Within r²SCAN, a La_Nb center in hexagonal Nb3S4 (No. 176) (8.33% La) is found to have an a-axis length of 9.714 Å, a c-axis lattice parameter of 3.451 Å and a volume change per atom of 6.584 %. Within SG4, a neutral Au vacancy (site 1 of 4) in Au8Cu4Bi (C2/m) (26-atom cell) is found to have a near-Fermi-level density of states (DOS, window half-width ≈ 0.4 eV) of 0.355 states/eV per atom. An O_S center in a sheet of BiSF (14.3% O) was studied in GGA-PBEsol, where its calculated widest band gap in the vicinity of the Fermi level equals 1.939 eV and its calculated energy separation between the highest filled and lowest empty states equals 1.939 eV. A neutral Va_Ag center (10-fold site) in orthorhombic Ag6ZnSn2 (No. 71) (27-atom cell, from the pure elements) was studied in HSE (remark: doubtful: it includes the strain energy of another functional's geometry), where its formation energy E_f equals 0.7 eV. Within r²SCAN+D3(BJ)-ATM, a (11-20)-oriented surface of rhombohedral KLaS2 (No. 166) (8.5 Å film) is found to have a conduction band minimum below the vacuum level of 1.7 eV. tetragonal Zr8Au (No. 139) was studied in r²SCAN, where its average volume per atom equals 22 Å^3/atom. bcc Li was studied in WC, where its average volume per atom equals 20 Å^3/atom. When it is measured, the volume is 21.05 Å³/atom (20 K, diffraction). A neutral Va_Ni center in cubic ScNi4Zn (No. 216) (24-atom cell) was studied in HSE, where its near-Fermi-level density of states (DOS, window half-width ≈ 0.4 eV) equals 0.453 states/eV per atom. Within vdW-DF-cx, a neutral Zr_Nb center (site 2 of 2) in rhombohedral ZrNb2N3 (No. 155) (48-atom cell) is found to have a near-Fermi-level density of states (DOS, window half-width ≈ 0.4 eV) of 0.342 states/eV per atom. A (110)-oriented surface of cubic MnRh2Ga (No. 225) (4.2 Å film) was studied in r²SCAN, where its surface energy γ equals 1.9 J/m2. triclinic ordered W0.5Mo4.5Ge2Si (No. 1) was studied in optB88-vdW, where its near-Fermi-level density of states (DOS, window half-width ≈ 0.4 eV) equals 0.636 states/eV per atom. monoclinic RbNaCdO2 (No. 15) was studied in r²SCAN+D3(BJ)-ATM, where its electron band mass equals 0.34 m0. orthorhombic ZnAlNO (No. 29) was studied in OFR2, where its electron band mass equals 0.28 m0. Within GGA-PBEsol, a (110)-cut slab of CaSc4Pd5 (about 9 Å thick (on the ordered crystal's own axes), with Sr for the outermost Ca) is found to have a work function Φ of 3.3 eV. A (100)-oriented surface of tetragonal La4CoBi2 (No. 139) (9.9 Å film) was studied in r²SCAN, where its average nearest-neighbor distance equals 2.889 Å, its vertical distance between the film's topmost and bottommost nuclei equals 8.158 Å and its shortest nearest-neighbor distance equals 2.329 Å. monoclinic LaYO4 (No. 8) was studied in GGA-PBEsol, where its electron band mass equals 1.23 m0.